First-principles data

According to r2SCAN+D3(BJ)-ATM, spinel CdS₄Y₂ (Fd-3m) (at a pressure of 1.5 GPa) has a V/N of 24.6 Å³/atom.
At the GGA-PBEsol level, BiGe₂Sb₃Te₈ (Cm) shows a V/N of 29.3 Å³/atom.
At the MACE-MPA-0 (machine-learned potential) level, scheelite LaNbO₄ (-3% equibiaxial strain in (001)) shows a V/N of 14.1 Å³/atom. In experiments on unstrained LaNbO4 (C2/c), the volume is 13.85 Å³/atom (diffraction).
At the CHGNet 0.3.0 (machine-learned potential) level, Hf₃O₈W (Pmmm) shows a V/N of 11.0 Å³/atom.
According to LDA, Ge₂NbO₆Zr (P4/mmm) has a V/N of 12.9 Å³/atom.
According to PET-MAD-S 1.6 (machine-learned potential), BrCdS₂Sb (C2/m) (uniaxial strain ε = +1.5% along [100]) has a V/N of 25.5 Å³/atom. When unstrained BrCdS2Sb (C2/m) is measured, the volume is 24.56 Å³/atom (293 K, diffraction).
At the r²SCAN level, AgCoO₂ (R-3m) (uniaxial strain ε = +1.5% along [0001]) shows a V/N of 11.0 Å³/atom.
According to GFN1-xTB (tight binding), InGa3O6 (Cm) has a V/N of 12.5 Å³/atom.
At the PET-MAD-S 1.6 (machine-learned potential) level, ScSi₂V (Pmn2₁) shows a V/N of 15.2 Å³/atom.
At the GGA-PBE level, S₃SeZn₄ (P3m1) shows a V/N of 21.0 Å³/atom.
At the r²SCAN level, GePd₃Pt₃Si₂ (P-6) shows a V/N of 14.7 Å³/atom.
According to GGA-PBEsol, Ge₂HfN₄ (Cc) (+0.5% equibiaxial strain in (100)) has a V/N of 11.8 Å³/atom.
According to GGA-PBEsol, GeLiO₅Ta (C2/c) (uniaxial strain ε = +2.4% along [010]) has a V/N of 12.8 Å³/atom. Measurements on unstrained GeLiO5Ta (C2/c) find a volume of 12.53 Å³/atom (293 K, diffraction).
According to GGA-PBE, RbYS2 (R-3m) (-2% biaxial strain in the (11-20) plane) has a V/N of 26.9 Å³/atom. Experimentally, unstrained RbYS2 (R-3m) has a volume of 26.95 Å³/atom (302 K, diffraction).
According to GGA-PBE, Cl₁₂Cs₄GeTi (R-3m) (at a pressure of 2 GPa) has a V/N of 28.5 Å³/atom.
At the MACE-MPA-0 (machine-learned potential) level, PbSeSn₄Te₄ (I4/mmm) (+2% equibiaxial strain in (001)) shows a V/N of 33.4 Å³/atom.